Simulation summary

- Ti2HgI2Br2 (C2/m): PET-OMAD-S (machine-learned potential) volume 29 Å³ per atom
- LiSc₃Pd₄ (Im3̄m, cubic): PET-OMAD-S (machine-learned potential) volume 16 Å³ per atom
- Ir₂Ni (Immm, orthorhombic): DFT (PBEsol) volume 13 Å³ per atom
- Li₃N (lithium nitride) (Pm3̄m, cubic), uniaxial [001] strain of +2%: PET-MAD-S 1.6 (machine-learned potential) volume 15 Å³ per atom [lab value: unstrained Li3N (P6/mmm): volume 11.36 Å³/atom (diffraction)]
- YCo2Ge2 (I4/mmm), -3% biaxial strain in the (001) plane: DFT (PBEsol) volume 15 Å³ per atom
- SrAg₂Zn (R3m, rhombohedral): DFT (PBEsol) volume 24 Å³ per atom
- CsMgAgSe₂ (Cmme, orthorhombic): DFT (r2SCAN) volume 31 Å³ per atom
- TiSe (titanium monoselenide) (P6̄m2, hexagonal): DFT (r2SCAN) volume 17 Å³ per atom [lab value: TiSe (P63/mmc): volume 17.06 Å³/atom (diffraction)]
- Pb₂AlNbO₆ (Fm3̄m, cubic): r2SCAN+rVV10 volume 12 Å³ per atom
- CaWO₄ (calcium tungstate) (I4₁/a, tetragonal): r2SCAN-L volume 13 Å³ per atom [lab value: volume 13.03 Å³/atom (diffraction)]
- Ga₃TeSe₂ (Cm, monoclinic), +1% (001) biaxial strain: PET-OMAD-S+D3(BJ) (machine-learned potential) volume 25 Å³ per atom
- Ni2Ga2Sn (P-3m1): DFT (r2SCAN) volume 15 Å³ per atom